Simulation summary

Compound & Space group & Case & Theory & Remark & Result & measured \\
\hline
Ag$_6$AlSb & Pmm2, orthorhombic & - & DFT-LDA & - & calculated bandgap energy 0.00 eV & - \\
Zn$_2$SeTe & P3m1, trigonal & -2.4% [0001] uniaxial strain & r2SCAN meta-GGA & - & average volume per atom 25.3 A^3/atom & - \\
WPtTe$_4$ & Cm, monoclinic & - & rev-vdW-DF2 & - & calculated bandgap energy 0.00 eV & - \\
NaSb & P2$_1$/c, monoclinic & +3% [100] uniaxial strain & DFT (PBE) & - & a 7.001 Å; b-axis lattice constant 6.364 Å; cell length c 12.59 Å; theoretical density 3.917 g/cm3; average nearest-neighbor distance ⟨d$_{NN}$⟩ 3.079 Å; minimum first-shell coordination distance d$_{min}$ of Sb 2.894 Å & NaSb (P21/c): a = 6.8, b = 6.34, c = 12.48 Å (experimental cell quoted from Crystal Structures 1, on the paper's own axes); unstrained NaSb (P21/c): density = 4.03 g/cm³ (X-ray) \\
K$_2$AgFeF$_6$ & Fm$\bar{3}$m, cubic & +2% [111] uniaxial strain & PBE+U & not the ground state; doubtful & directional harmonic mean hole mass ⟨1/m$_h$*⟩⁻¹ 1.714 m_0 & - \\
WS$_2$ & P6$_3$/mmc, hexagonal & - & GW (G₀W₀@PBE) & - & calculated bandgap energy 1.37 eV & band gap = 1.3 eV (2H, indirect) \\
TiSi$_3$O$_8$ & Immm, orthorhombic & keeping the SnSi$_3$O$_8$ lattice & DFT (PBE) & - & calculated lowest direct band-gap energy E$_{dir}$ 1.539 eV & - \\
CdHg3Zn2O6 & P3m1 & at 3 GPa & DFT (PBEsol) & - & calculated bandgap energy 0.00 eV & - \\
ZrCoH3 & Cmcm & no spin & DFT (PBE) & - & calculated bandgap energy 0.00 eV & - \\
In$_2$Al$_2$As$_2$SbP & Pm, monoclinic & - & HSE06 hybrid DFT & - & calculated bandgap energy 1.02 eV & - \\
CsTlI2 & P4/mmm & - & GW (G₀W₀@PBE) & - & calculated lowest direct band-gap energy E$_{dir}$ 4.202 eV & - \\
AlB$_5$N$_6$ & Cm, monoclinic & biaxially strained by +1.6% in the (001) plane & DFT-LDA & - & calculated lowest direct band-gap energy E$_{dir}$ 5.528 eV & - \\
MnTiO$_4$ & Cmmm, orthorhombic & biaxially strained by +2.4% in the (100) plane & LAK & - & net spin moment 0.00 Bohr magnetons per atom & - \\
FeMn$_2$CSn & P4/mmm, tetragonal & +1.5% [100] uniaxial strain & DFT (PBE) & - & net spin moment 0.72 Bohr magnetons per atom & - \\
Ta$_3$Nb$_3$Ru$_2$C$_4$ & P$\bar{3}$m1, trigonal & - & DFT (PBE) & - & average volume per atom 13.1 A^3/atom & - \\
PbFCl-type BaFCl & - & external pressure of 1 GPa & DFT (PBE) & - & m$_e$* 0.56 m_0 & - \\
Eu$_5$Ge$_2$Bi$_2$ & Cmce, orthorhombic & - & PBE+U & - & net spin moment 4.02 Bohr magnetons per atom & - \\
DyNbO$_4$ & I4$_1$/amd, tetragonal & - & DFT (PBEsol) & - & enthalpy of formation -3.09 eV/atom & - \\
CuSnO$_2$ & P4/nmm, tetragonal & - & PBE+D3(BJ) & - & enthalpy of formation -0.86 eV/atom & - \\
HfSnSi$_2$O$_8$ & Immm, orthorhombic & - & DFT (PBE) & - & m$_e$* 0.35 m_0 & - \\
IrCu5 & R-3m & at 3 GPa & WC & - & electronic density of states near the Fermi level (within about 0.2 eV) 0.623 states/eV per atom & - \\
fluorite-type NiSi$_2$ & - & - & DFT-LDA & - & enthalpy of formation -0.46 eV/atom & formation enthalpy = -87 kJ/mol, or -0.3 eV/atom \\
Mg2SmCo9 & P63/mmc & - & DFT (PBE) & - & a 4.914 Å; cell length c 15.67 Å & - \\
Nd2CuO4 & I4/mmm & +1.5% uniaxial strain along [100] & DFT (PBEsol) & - & net spin moment 0.81 Bohr magnetons per atom & - \\